DFT results

| formula | symmetry | system | theory | remark | result | experiment |
|---|---|---|---|---|---|---|
| terbium(III) selenide | Pnma | - | r²SCAN | - | enthalpy of formation -2.2 eV per atom | - |
| ZrIrSi | Pnma | - | r²SCAN | - | magnetization M 0.0 μB/atom | - |
| V8O | P-1 | - | r2SCAN+rVV10 | - | compression modulus 212 GPa | - |
| HgCu2SiTe3S | Cm | - | r²SCAN | - | shear modulus G 24 GPa; E 64 GPa | - |
| potassium tetrafluoroaluminate | P4/mbm | - | DD-RSH-CAM | - | computed bandgap difference (lowest direct − fundamental, DD-RSH-CAM) 0.04 eV | - |
| IrBiBa2O6 | R-3 | - | r²SCAN | - | crystal density 8.39 g/cm^3; energy above the lowest-energy combination of other phases 20 meV atom⁻¹; cohesive energy E_c 4.96 eV per atom | - |
| Rh2ScNa | Fm-3m | spin-orbit: if heavy | anisotropic Eliashberg theory in r2SCAN | - | anisotropic Migdal–Eliashberg critical temperature T_c (r²SCAN, SOC-corrected where applicable) 0.0 K | - |
| Ba3CrS5 | P63/mcm | - | r²SCAN | - | minimum ħω_p over polarizations 0.02 eV; ratio of the second-largest to the largest principal plasma energy 0.01; solar absorptivity of a planar surface 71 %; visible light transmittance of a film 10 nm thick 77 %; plasmonic FOM (−Re ε/Im ε) at 633 nm 0.00; spectral reflectance at 633 nm 17 % | - |
| WC-type niobium nitride | - | - | r²SCAN | - | volume 11 Å³ per atom | volume = 10.44 Å³/atom (diffraction) |
| SnCr2SeO8 | Cmmm | - | r2SCAN+U | - | enthalpy of formation -1.6 eV per atom | - |
| SnTi2CaO6(210) surface | Pmn2_1 | - | r²SCAN | - | valence band maximum below the vacuum level 5.9 eV | - |
| AuHf2 | I4/mmm | - | Eliashberg theory (on r2SCAN's linear response, with PBEsol's spin-orbit correction) | - | Sommerfeld coefficient γ (r2SCAN, SOC-corrected where applicable) 2.50 mJ/(mol K²); anisotropic Migdal–Eliashberg critical temperature T_c (r²SCAN, SOC-corrected where applicable) 0.0 K; r2SCAN electron-phonon coupling constant λ including any spin-orbit correction 0.29; r2SCAN superconducting transition temperature from isotropic Eliashberg theory including any spin-orbit correction 0.0 K; λ⟨ω²⟩ 24.1 meV²; logarithmic average phonon frequency ω_log in r2SCAN, including any spin-orbit correction 7.0 meV | - |
| URuSb2 | P4/nmm | - | r²SCAN | - | TDDFT absorption depth at 30.4 nm 21.7 nm; TDDFT absorption depth at 58.4 nm 19.5 nm; reflectance at a wavelength of 30.4 nm from time-dependent density functional theory 0.53 %; reflectance at a wavelength of 58.4 nm from time-dependent density functional theory 3.3 % | - |
| niningerite (magnesium sulfide) | - | temperature: 300, mass of: S, mass: 79.0 | Boltzmann equation in r2SCAN, with S's mass set to 79 | - | r2SCAN Boltzmann-transport lattice thermal conductivity κ_lat at 300 K, averaged over x, y and z, with the mass of one element artificially changed 15.97 W/m·K; lattice thermal conductivity along the most conductive direction at 300 K (BTE, r2SCAN, atomic mass of one element changed) 15.97 W/m·K; lattice thermal conductivity along the least conductive direction at 300 K (BTE, r2SCAN, one element's atomic mass modified) 15.97 W/m·K; r2SCAN-BTE phonon thermal conductivity anisotropy factor (highest/lowest direction) at 300 K after changing the atomic mass of one element 1.00; orientationally averaged lattice thermal conductivity κ_l at 300 K with monoisotopic elements and mass substitution on one species (Peierls–Boltzmann equation, r2SCAN) 16.37 W/m·K; average phonon linewidth-to-frequency ratio at 300 K from the r2SCAN Boltzmann transport equation with the mass of one element modified 2.45 % | - |
| La3Sb5O12 | I-43m | - | DD-r2SCANH with spin-orbit coupling | - | computed E_g 5.1 eV | - |
| bismuth metasilicate | Cmc2_1 | - | HSE | - | computed smallest direct gap 4.04 eV | - |
| Cu2SrO2 | I4_1/amd | temperature: 300 | HSE | - | component of the lattice thermal conductivity tensor along c at 300 K (DFT-HSE06, BTE) 2.44 W/m·K | - |
| CdHgTe2 | P-4m2 | - | Boltzmann equation in r2SCAN+rVV10 | - | off-diagonal share of the lattice thermal conductivity at 300 K from r2SCAN Boltzmann transport 8.00 %; lattice thermal conductivity anisotropy ratio κ_max/κ_min at 300 K (BTE, r2SCAN) 1.17; worst-direction phonon thermal conductivity k_ph at 300 K (Boltzmann transport, r2SCAN) 0.79 W/m·K; average phonon broadening relative to mode frequency at 300 K from the BTE with the r2SCAN functional 5.60 %; direction-averaged lattice contribution to the thermal conductivity at 300 K from Boltzmann transport theory at the r2SCAN level 0.88 W/m·K | - |
| NiMgP | Pnma | - | r²SCAN | - | phonon-limited resistivity at 300 K along the most conductive direction (r2SCAN) 18.18 μΩ·cm | - |
| Bi4CaO9 | P2/c | - | r²SCAN | - | LTC in the direction of easiest heat flow at 300 K from the phonon Boltzmann equation at the r2SCAN level 1.85 W/m·K | - |
| CuGdO2 | R-3m | - | r2SCAN+U | without scattering by spins | a-axis lattice thermal conductivity κ_lat at 300 K (r2SCAN+U, phonon BTE) 17.85 W/m·K; b-axis κ_L at 300 K from the phonon BTE with r2SCAN+U 17.85 W/m·K; phonon thermal conductivity in the c direction at 300 K from the BTE with r2SCAN+U force constants 18.39 W/m·K; maximum directional κ_L at 300 K from the r2SCAN+U phonon Boltzmann transport equation 18.39 W/m·K; directionally averaged isotopically pure lattice thermal conductivity κ_lat at 300 K from the Boltzmann transport equation with r²SCAN+U 18.39 W/m·K | - |
| Sr2YCu3O7 | Pmmm | - | r²SCAN | - | maximum local magnetic moment 0.38 μ_B; saturation magnetic polarisation J_s 0.00 T; magnitude of the spin polarization at the Fermi level 0.00 %; energy by which FM order is favored over the best competing order -19 meV per magnetic atom | - |
| In3CuSb2Te2(001) surface | P-4m2 | - | r²SCAN | - | valence band maximum below the vacuum level 5.4 eV | - |
| Cd5OS4 | I-4 | - | r2SCAN+rVV10 | - | enthalpy of formation -0.8 eV per atom | - |